First-principles data

| Compound | Space group | observed | Theory | Remark | Result |
|---|---|---|---|---|---|
| NaMgP | P-62m | - | DFT-HSE06 | - | computed least direct gap 1.00 eV |
| CrTh(PO4)2 | P-1 | - | r2SCAN+U | - | volume 11.5 Å³/atom |
| CeCuSi2 | Cmcm | - | DFT-HSE06 | - | computed band gap 0.00 eV |
| AuCsO₂ | C2/c | - | DFT-r2SCAN | - | volume 25.0 Å³/atom |
| AuClK₄N₆ | P-3m1 | - | r2SCAN+rVV10 | - | density 2.70 g/cm³; energy above competing phases 67 meV/atom; cohesive energy 3.66 eV/atom |
| LuRh | Pm-3m | - | DFT-r2SCAN | - | bulk modulus 135 GPa |
| CrF₆LiV | P312 | - | DFT-r2SCAN | - | formation energy -3.12 eV/atom |
| MgNiSi | Cmcm | - | DFT-PBEsol | - | density 4.62 g/cm³; states at Fermi level 0.21 per eV per atom |
| Hf₄Rh₅Sn₄ | P-43m | - | DFT-r2SCAN | - | volume 19.5 Å³/atom |
| CuPRb₂ | Cmcm | - | DFT-PBE | - | density 3.64 g/cm³; energy above competing phases -18 meV/atom; cohesive energy 2.43 eV/atom |
| H₆Rb₂Ti | P-6m2 | - | DFT-r2SCAN | - | formation energy -0.10 eV/atom |
| CaSe₄Y₂ | I-42d | - | DFT-PBE | - | magnetic moment 0.00 μB/atom |
| LuNa₃Sb₂ | I-42d | - | r2SCAN with spin-orbit coupling | - | spin splitting at the valence edge in r2SCAN 50 meV; Rashba coefficient of the valence edge in r2SCAN 0.49 eV Å; share of the valence edge's spins on one axis in r2SCAN 100 %; overall share of the valence edge's spins on one axis in r2SCAN 50 %; spin splitting at the conduction edge in r2SCAN 0.000 meV |
| CrPt₃ | P6₃/mmc | - | DFT-r2SCAN | - | density 17.72 g/cm³; energy above competing phases 70 meV/atom; cohesive energy 5.40 eV/atom; states at Fermi level 1.40 per eV per atom |
| AuCu3-type LuPt₃ | - | - | DFT-r2SCAN | - | density 18.98 g/cm³; cohesive energy 6.46 eV/atom; states at Fermi level 0.74 per eV per atom |
| BaIn₂ | Imma | - | DFT-PBEsol | - | volume 31.2 Å³/atom |
| Hf₂IrTc | Fm-3m | - | DFT-r2SCAN | - | volume 17.1 Å³/atom |
| BaNi₂Si₂ | Cmcm | volume = 19.70 Å³/atom (diffraction) | r2SCAN+rVV10 | - | volume 19.4 Å³/atom |
| Cs2SiH2Br4 | P4/mmm | - | G0W0 with the Bethe-Salpeter equation (from r2SCAN) | estimated for the indirect exciton, with the direct one at 5.06 eV | computed optical gap by G0W0 and the Bethe-Salpeter equation 4.84 eV |
| Ca₂O₄Th | Pbam | - | r2SCAN+rVV10 | - | density 5.97 g/cm³; energy above competing phases 134 meV/atom; cohesive energy 6.73 eV/atom |
| Ca₂N₆Na | Immm | - | DFT-r2SCAN | - | density 2.68 g/cm³; energy above competing phases 24 meV/atom; cohesive energy 4.22 eV/atom; states at Fermi level 0.34 per eV per atom |
| CdCl₄Ga | P-1 | - | rev-vdW-DF2 | - | formation energy -1.15 eV/atom |
| Fe₃Ge₂NiSi₂Y₂ | C2 | - | DFT-r2SCAN | - | largest atomic moment 2.60 μB; magnetisation 0.55 T; size of the spin polarisation at Fermi level 10 %; lead of parallel spins over the best other order 10.8 meV per magnetic atom |
| Cl₄Cs₂I₂Sn | I4/mmm | - | DD-r2SCANH with spin-orbit coupling | - | computed band gap 3.12 eV |